| Compound | Space group | Case | expt. | Functional | Volume per atom [Å3/atom] |
|---|---|---|---|---|---|
| AuNi3N | Pm-3m | - | - | PBEsol | 10.8 |
| HfTiVSe6 | Cm | +3% uniaxial strain along [010] | - | rev-vdW-DF2 | 22.4 |
| CoNi3Ge2 | P4mm | - | - | PBEsol | 11.8 |
| CdHgZn6Te8 | Cm | +3% uniaxial strain along [010] | - | PET-OMAD-S (machine-learned potential) | 29.9 |
| Sn6AgNi2 | C2/m | - | - | PET-MAD-S 1.6 (machine-learned potential) | 21.6 |
| AlBiCl6 | R-3 | - | AlBiCl6 (P21/c): volume = 29.79 Å³/atom (diffraction) | PET-OMat-S+D3(BJ) (machine-learned potential) | 24.1 |
| anti-CdI2-type CTa2 | - | - | volume = 13.77 Å³/atom (293 K, diffraction) | r2SCAN | 13.8 |
| Ga2SrBa | P2_1/m | - | - | r2SCAN | 37.0 |
| ZnCd2O3 | P-3m1 | - | - | r2SCAN | 12.0 |
| CSi5 | R32 | +0.5% biaxial strain in the (0001) plane | - | HSE06 | 16.2 |
| TiSi | Cmmm | +1% uniaxial strain along [001] | - | PBEsol | 14.1 |
| C4H6N2S2Si | Pmmn | - | - | r²SCAN+D3(BJ) | 13.0 |